Simulation summary

1. VO2F (Pnma, No. 62): r2SCAN+rVV10 bandgap pressure coefficient α_P -113 meV/GPa, calculated volume deformation potential of the band gap a_V 3.13 eV, calculated derivative of the smallest direct gap with respect to ln V 2.07 eV, bulk modulus 27.7 GPa
2. Ba2Ta2O7 (Imma, No. 74): r2SCAN bandgap pressure coefficient α_P 11.3 meV/GPa, calculated volume deformation potential of the band gap a_V -1.76 eV, bulk modulus 156 GPa
3. Mg2GeO4 (Fddd): r2SCAN bandgap pressure coefficient α_P 30.4 meV/GPa, calculated volume deformation potential of the band gap a_V -3.62 eV, calculated derivative of the smallest direct gap with respect to ln V -3.17 eV, bulk modulus 119 GPa; vs experiment: Mg2GeO4 (phase not stated): bulk modulus = 179 GPa
4. Pr2Te4O11 (C2/c, No. 15): r2SCAN (remark: 4f levels left out) bandgap pressure coefficient α_P -25.9 meV/GPa, calculated volume deformation potential of the band gap a_V 1.24 eV, bulk modulus 47.7 GPa
5. C5H7N2O3PZn (P2_1/c, No. 14): r2SCAN+rVV10 bandgap pressure coefficient α_P -30.0 meV/GPa, calculated volume deformation potential of the band gap a_V 0.57 eV, calculated derivative of the smallest direct gap with respect to ln V 0.44 eV, bulk modulus 18.9 GPa
6. Li5CrI8 (Cmmm): r2SCAN+U+rVV10 bandgap pressure coefficient α_P -50.6 meV/GPa, calculated volume deformation potential of the band gap a_V 0.97 eV, calculated derivative of the smallest direct gap with respect to ln V 0.58 eV, d ln M/d ln V 0.12, bulk modulus 19.2 GPa
7. SnS (Cmcm, No. 63): r2SCAN+rVV10 bandgap pressure coefficient α_P -331 meV/GPa, calculated volume deformation potential of the band gap a_V 5.41 eV, calculated derivative of the smallest direct gap with respect to ln V 1.46 eV, bulk modulus 16.3 GPa; vs experiment: SnS (Pnma): bulk modulus = 36.6 GPa (synchrotron powder XRD under pressure)
8. Cu2MnO5 (P-1): r2SCAN+U bandgap pressure coefficient α_P 6.8 meV/GPa, calculated volume deformation potential of the band gap a_V -0.40 eV, calculated derivative of the smallest direct gap with respect to ln V -1.32 eV, d ln M/d ln V -0.13, bulk modulus 58.2 GPa